DFT results

At the DFT-LDA level, CaCuO2 (space group P4/mmm) (+1.2% biaxial strain in the (001) plane) shows a strain along the (001) plane normal of -0.460 %. According to r2SCAN meta-GGA, zinc-blende mercury selenide (space group F-43m) (+0.75% isotropic strain within the (001) plane) has a calculated band gap E_g of 0.00 eV. Measurements on unstrained HgSe (F-43m) find a band gap of 0.0 eV (zero-gap material). According to MACE-MPA-0 (machine-learned potential), O3-NaCoO2 (space group R-3m) has a c44 of 50.35 GPa, a ν_VRH of 0.237, a speed of sound (longitudinal, polycrystalline) of 5.799 km s⁻¹, a polycrystalline shear wave velocity of 3.406 km s⁻¹ and a Debye temperature from elastic constants of 521.6 K. At the HSE06 hybrid DFT level, Ga2AlN3 (space group P3m1) (P3m1 order with 33% unlike pairs) shows a calculated lowest direct bandgap of 3.784 eV. Experimentally, Ga2AlN3 (alloy, P63mc) has a band gap of 4.09 eV (film, photoluminescence peak). According to rSCAN, Sn2ZrTiO6 (space group Amm2) (remark: doubtful: it includes the strain energy of another functional's geometry) has an E_form of -2.57 eV/atom. According to GGA-PBEsol, B2NAs (space group P-4m2) (+0.5% isotropic strain within the (110) plane) has a minimum optical phonon frequency ω_min at the Γ point (imaginary modes negative) of 305.3 1/cm. According to GGA-PBEsol, RbMnSb (space group P4/nmm) has an a of 4.565 Å, a length of lattice vector c of 8.563 Å, a theoretical density of 4.880 g/cm^3, a nearest-neighbor distance averaged over all atoms of 3.000 Å, a distance from antimony to the closest atom in its first coordination shell of 2.722 Å and a maximum distance from Sb to its first-shell neighbors of 2.722 Å. Experiment gives RbMnSb (P4/nmm) a = 4.733, c = 8.464 Å (diffraction). According to LDA+SOC, SbS (space group P6_3/mmc) has a density of states within about 0.2 eV of the Fermi energy of 0.466 states/eV per atom and a ⟨v_F⟩ of 7.951 10⁵ m/s. At the GGA-PBE level, zinc-blende SiGe shows a volume per atom of 22.4 Å³/atom. At the GGA-PBE level, YAl2 (yttrium dialuminide) (space group Fd-3m) (with the lattice vectors of CaAl2) shows a density of states within about 0.2 eV of the Fermi energy of 0.588 states/eV per atom. According to GGA-PBE, WSiC2 (space group R3m) has a density of states within about 0.2 eV of the Fermi energy of 0.396 states/eV per atom and a ⟨v_F⟩ of 3.400 10⁵ m/s. According to PBEsol0, ScGaO3 (space group Pnma) has a calculated lowest direct bandgap of 6.396 eV. At the GGA-PBE level, cubic diamond (carbon) shows a bulk elastic modulus of 430 GPa. When C (Fd-3m) is measured, the bulk modulus is 450 GPa (diamond). At the MACE-MPA-0 (machine-learned potential) level, NaTl-type LiIn (remark: without LO-TO splitting) shows a highest phonon wavenumber at q = 0 (without LO–TO splitting) of 263 1/cm. According to r²SCAN+D4, La2O3 (space group P-3m1) (-2.4% biaxial strain in the (10-10) plane) has a volume per atom of 16.0 Å³/atom. In experiments on unstrained La2O3 (Ia-3), the volume is 18.62 Å³/atom (diffraction). According to GGA-PBE, Li2PbO2 (space group C2/c) has a volume per atom of 15.1 Å³/atom. At the PET-OMat-S (machine-learned potential) level, MnFe2Ni3 (space group Pmmm) (+1.5% biaxial strain in the (100) plane) shows an energy relative to the unstrained structure of 5.283 meV atom⁻¹ and a mean biaxial stress (tension positive) of 4.810 GPa. According to GGA-PBE, Ru3Ir2Co (space group C2/m) has a density of states within about 0.2 eV of the Fermi energy of 1.036 states/eV per atom, a spin polarization near E_F of -1.05 % and a max. atomic spin moment m_s of 0.685 Bohr magnetons. At the GFN1-xTB (tight binding) level, SnGe3 (space group P3m1) (uniaxial strain ε = +2.4% along [0001]) shows an energy relative to the unstrained structure of 3.848 meV atom⁻¹ and an applied uniaxial stress (σ > 0 for tension) of 1.759 GPa. According to GGA-PBE, Cd4HgS2Te3 (space group Cm) (+1% isotropic strain within the (100) plane) (remark: doubtful: the gap is so narrow that the bands may be crossed or inverted) has a calculated lowest direct bandgap of 0.134 eV. According to GFN1-xTB (tight binding), zinc-blende boron phosphide (uniaxial strain ε = -3% along [110]) has an energy relative to the unstrained structure of 11.73 meV atom⁻¹ and an applied uniaxial stress (σ > 0 for tension) of -10.71 GPa. At the optB88-vdW level, WMo2ReSe8 (space group Pmm2) (+1% biaxial strain in the (010) plane) shows a volume per atom of 21.6 Å³/atom. According to GGA-PBEsol, TlLi3H8N4 (space group I-4) has an E_form of -0.43 eV/atom. At the GGA-PBEsol level, rock-salt InN (space group Fm-3m) shows a bulk elastic modulus of 179 GPa. As measured, InN (Fm-3m) has a bulk modulus of 170 GPa (rocksalt). According to PET-OMat-S (machine-learned potential), Pb2ZnI6 (space group P3m1) (remark: doubtful: it includes the strain energy of another functional's geometry) has an E_form of -0.69 eV/atom. According to GGA-PBEsol, TiCrCN (space group R3m) (remark: not the ground state) has a volume per atom of 9.0 Å³/atom. According to LDA+U, LiBiV4O12 (space group P-1) has a volume per atom of 11.4 Å³/atom. At the SevenNet-0 (machine-learned potential) level, NiPt3Si4 (space group Pm) shows an E_form of -0.64 eV/atom. According to GGA-PBEsol, an atomically thin sheet of Ga2SeS has a minimum optical phonon frequency ω_min at the Γ point (imaginary modes negative) of 102.6 1/cm. At the r²SCAN+D3(BJ) level, WSeTe (space group P-6m2) (remark: without LO-TO splitting) shows a highest phonon wavenumber at q = 0 (without LO–TO splitting) of 298 1/cm. At the r2SCAN meta-GGA level, spinel CdY2Se4 (space group Fd-3m) shows a calculated lowest direct bandgap of 1.084 eV. At the GGA-PBEsol level, Cd3MgSn2O8 (space group Pm) (-2% biaxial strain in the (100) plane) shows an electron effective mass of 0.18 m_e.